crystal  space group  case  method  remark  result  experiment
chalcopyrite magnesium silicon nitride  -  (101) surface  r2SCAN meta-GGA  -  surface energy 2.7 J/m2  -
Er2GaAl3  R-3m  (21-31) surface  r2SCAN meta-GGA  -  work function 3.5 eV  -
InVO4  P-1  -  r2SCAN meta-GGA  -  volume 11 Å³/atom  InVO4 (Cmcm): volume 13.53 Å³/atom (diffraction)
triclinic AgAsO₃  P-1, #2  (10-2) surface  r2SCAN meta-GGA  -  surface energy 0.4 J/m2  -
Pd2AuBi  Fm-3m  -  r2SCAN meta-GGA  -  volume 18 Å³/atom  -
Cu3Ga  P63/mmc  (0001) surface  the study of adsorption in the RPA (on RPBE's orbitals and structures)  -  energy of CO on one atom less that at its best other site, in the RPA -0.06 eV  -
altaite (lead monotelluride)  -  (110) surface  r2SCAN meta-GGA  -  surface energy 0.3 J/m2  -
tetragonal Hf₂Si₂Ti  P4/mbm, #127  (211) surface  r2SCAN meta-GGA  on (211), with the saddle 1.21 eV below the gas  barrier to splitting gaseous H2O in r2SCAN 0.00 eV  -
monoclinic AgNa₅O₄  C2/m, #12  -  r2SCAN meta-GGA  -  theoretical band gap 1.6 eV  -
tetragonal BeTa₂  I4/mcm, #140  -  r2SCAN meta-GGA  -  net magnetic moment 0.0 μB/atom  -
tetragonal Hg₄MnSTe₄  I-4, #82  -  r²SCAN+rVV10  -  elongation of the equilibrium shape 1.214; flatness of the equilibrium shape 1; share of the equilibrium shape on its main form of face 49 %; mean surface energy of the equilibrium shape 0.31 J/m²; formation energy of a 5 nm particle -0.154 eV per atom; sphericity of the equilibrium shape 0.91  -
monoclinic CaN₃Re  C2/c, #15  -  r2SCAN meta-GGA  -  formation energy -0.7 eV/atom  -
orthorhombic Ga₆Mn₂Sc₃  Pnma, #62  (011) surface  r2SCAN meta-GGA  on the Sc side of (011), N next to Sc, H to Ga and Sc  barrier to splitting adsorbed NH3 in r2SCAN 0.80 eV; energy of NH3's fragments side by side in r2SCAN -2.18 eV; transition-state energy for splitting NH3 in r2SCAN -0.442 eV  -
Ni3IrSi4  Pm  -  r2SCAN meta-GGA  -  shear modulus 96 GPa; Young's modulus 247 GPa  -
trigonal Ca₄O₉Sb₂  P-3c1, #165  -  DD-RSH-CAM with spin-orbit coupling  -  theoretical band gap 6.7 eV  -
Nb2GaC MAX phase  P63/mmc  dilute Co solute  r2SCAN meta-GGA  -  heat of solution of Co 0.96 eV; heat of solution of Co at saturation 1.16 eV; change of volume by one atom of Co 0.6 Å³  -
rhombohedral Au₃K₃Sb₂  R-3m, #166  -  r²SCAN+rVV10  -  formation energy -0.5 eV/atom  -
Ruddlesden-Popper Ca₃O₇Ti₂  -  (100) surface  r²SCAN+rVV10  -  semilocal electron affinity 1.77 eV; semilocal ionisation energy 4.67 eV  -
orthorhombic Cu₂HgS₄Si  Pmn2₁, #31  -  a calculation of effective masses (r²SCAN on HSE06+D3's structure, without spin-orbit coupling)  -  holes' distance to the next band at their edge 0.12 eV  -
CrB-type RuTh  -  -  r2SCAN meta-GGA  -  bulk modulus 120 GPa  -
monoclinic Hf₂Se₃  Cc, #9  -  r²SCAN+rVV10  -  formation energy -1.5 eV/atom  -
orthorhombic Cu₂MgSe₃SiTe  Pmn2₁, #31  -  HSE06 hybrid DFT  -  theoretical least direct gap 1.80 eV; theoretical band gap with spin-orbit coupling 1.73 eV  -
tetragonal SrTiO3  I4/mcm  neutral Ti vacancy  r2SCAN meta-GGA  -  change of the net moment by a vacancy 0.00 μB  -
orthorhombic RhSiTi  Pnma, #62  (012) surface  r2SCAN meta-GGA  -  work function 4.2 eV  -
orthorhombic AsGaSc₂  Cmcm, #63  (010) surface  r²SCAN+rVV10  -  surface energy 1.0 J/m2  -
orthorhombic Au₂O₃Sn  P2₁2₁2₁, #19  -  r2SCAN meta-GGA  -  electrons' distance to the next band at their edge 0.00 eV; holes' least distance to the next band, among the states near their edge 0.00 eV; hole mass in the lightest direction 0.52 mₑ; hole mass in the heaviest direction 1.62 mₑ; distance from the holes' edge to the other spin's 0.00 eV; holes' distance to the next band at their edge 0.13 eV  -
Mg4O3(OH)2  P-3m1  -  r²SCAN+rVV10  -  net magnetic moment 0.0 μB/atom  -
tetragonal In₂Se₂Te  I4₁md, #109  (100) surface  r2SCAN meta-GGA  -  ionization energy 5.4 eV  -
monoclinic HgSe₃Zn₂  Cc, #9  N dopant on a Se site  the study of a defect (r²SCAN+rVV10, against HSE06's band edges)  -  defect's formation energy in mid-gap, under the growth that favours it 3.14 eV; defect's formation energy in mid-gap on its cheapest site, under the growth that favours it 3.14 eV  -
orthorhombic Ce₂N₃Ni  Immm, #71  -  r2SCAN meta-GGA  -  volume 13 Å³/atom  -
rhombohedral NiO₅₆Si₈V₁₅  R3, #146  -  r2SCAN meta-GGA  the magnetic order is undecided  net magnetic moment 0.1 μB/atom  -
tetragonal Fe₂Si₂U  I4/mmm, #139  -  r2SCAN meta-GGA  -  volume 16 Å³/atom  -